First-principles data

With DFT-r2SCAN, we obtain for the (0001) surface plane of corundum-type diindium trioxide (In termination above 3 O) a calculated gap at face of 1.58 eV.
Calculations on the (111) surface plane of beta-lithium aluminide [Fd-3m] (Li termination above Al) with DFT-r2SCAN yield a surface energy of 0.74 J/m².
With r2SCAN+rVV10, we obtain for B8 magnesium telluride a calculated band gap of 1.38 eV. When MgTe (F-43m) is measured, the band gap is 3.5 eV (quoted in the Experimental column of Table 1).
With DFT-r2SCAN, we obtain for bismuth dissolved at low concentration in epsilon-Cu$_3$Sn [Pmmn] (remark: it replaces Sn) a heat of solution at saturation of 0.89 eV and a change of volume of 6.7 Å³ per solute atom.
With DFT-r2SCAN, we obtain for zinc dissolved at low concentration in B2 rhodium aluminide [Pm-3m] (remark: it replaces Al; with a chemical potential of -2.33 eV for the replaced atom) a heat of solution from its element of -1.50 eV.
With DFT-HSE06, we obtain for N on the B site in orthorhombic Mg$_8$B$_5$N$_{10}$I [Imma] (site 8h at 0 0.04 0.65) (remark: further charges may be stable) a transition level above valence band (+2/+1) of 1.75 eV, a transition level below conduction band (+2/+1) of 2.19 eV, a transition level above valence band (+1/0) of 2.00 eV and a transition level below conduction band (+1/0) of 1.94 eV.
Calculations on the (001) surface plane of monoclinic BaPt$_4$As$_6$ [C2/c] (a half layer of BaPt$_2$ termination above As, from the bulk band edges) with DFT-r2SCAN yield an ionization potential of 3.86 eV.
With DFT-r2SCAN, we obtain for the (10-10) surface plane of hexagonal Na$_3$Ca$_3$InP$_4$ [P6$_3$mc] (Ca termination above 2 Na) a calculated gap at face of 1.30 eV.
Calculations on a random substitutional alloy of SrZr$_{0.125}$Hf$_{0.875}$O$_3$ [Pnma] with DFT-r2SCAN yield a volume of 13.7 Å³ per atom.
With DFT-r2SCAN, we obtain for a neutral O vacancy in CsMnO4 [Pnma] (site 8d at 0.08 0.02 0.82, O-rich) a change of net moment of 0.0 μB.
Calculations on the (11-1) surface plane of monoclinic ordered CuGaTe$_{0.5}$S$_{1.5}$ [C2] (Ga termination above 2 S, from the bulk band edges) with DFT-HSE06 yield an ionization potential of 5.83 eV.
With DFT-HSE06, we obtain for the (11-1) surface of Ba3IrO6 [C2/m] (ending in O over Ba, from the bulk band edges) an ionization potential of 4.46 eV.
With DFT-r2SCAN, we obtain for the (100) surface plane of monoclinic Mg$_2$TaN$_3$ [C2/c] (MgN termination above TaN, from the bulk band edges) an electron affinity of 2.00 eV.
Calculations on the (11-20) surface plane of barium fluorapatite (Ba$_5$(PO$_4$)$_3$F) (a half layer of Ba$_4$F$_2$ termination above O) with DFT-r2SCAN yield a surface energy of 0.74 J/m².
Calculations on the (11-1) surface plane of monoclinic SrP$_2$ [P2$_1$/c] (P termination above P, Sr and P) with DFT-r2SCAN yield a work function of 3.53 eV.
Calculations on the (0001) surface plane of rhombohedral Bi$_{10}$Se$_3$ [R-3m] (Bi termination above Bi, Bi, Bi, Bi, Bi and Bi) with r2SCAN+rVV10 yield a work function of 4.01 eV.